Computed values

Ge2Si9C in #156 (biaxially strained by -0.8% in the (0001) plane) was studied in SevenNet-0 (machine-learned potential), where its energy relative to the unstrained cell equals 1.099 meV/atom and its mean in-plane stress, positive in tension equals -1.145 GPa.
ZnNi3O4 in #166 (biaxially strained by -1% in the (0001) plane) was studied in PET-OMat-S (machine-learned potential), where its energy relative to the unstrained cell equals 1.716 meV/atom and its mean in-plane stress, positive in tension equals -2.954 GPa.
Ba2CrReO6 in #225 was studied in PBE+U (remark: doubtful), where its density of states within about 0.2 eV of the Fermi level equals 0.313 states/eV per atom, its spin polarisation near the Fermi level equals -100 % and its largest spin moment on one atom equals 2.703 μB.
In experiments on Y2O3 (Ia-3), the band gap is 5.6 eV (approximate value). A-type yttria in #164 was studied in PBE0, where its calculated smallest direct gap equals 6.911 eV.
Li2AgCd in #216 was studied in PBEsol+D3(BJ), where its volume equals 15.8 Å³ per atom.
Experimentally, WS2 (R3m) has an electronic permittivity of 6.8 (3R, along c, from reflectance at 0.83 um, at liquid-nitrogen temperature). Experimentally, WS2 (layered, uniaxial, P63/mmc) has a refractive index of 2.44 (at 1550 nm, along c, spectroscopic ellipsometry). Within PBE+D3(BJ), 3R-WS2 in R3m is found to have a lowest optical phonon at the zone centre (negative if imaginary) of 295.8 cm⁻¹, a mean electronic relative permittivity of 11.78 and a long-wavelength refractive index (mean over directions) of 3.433.
Ge9Si in #119 ([001]–[100] shear strain: +3.6%) was studied in Tersoff (force field), where its lowest optical phonon at the zone centre (negative if imaginary) equals 80.91 cm⁻¹.
HfPtS4 in #10 (ε_biax = +1.5% in the (100) plane, all other strains zero) was studied in MS2, where its calculated band gap equals 1.03 eV.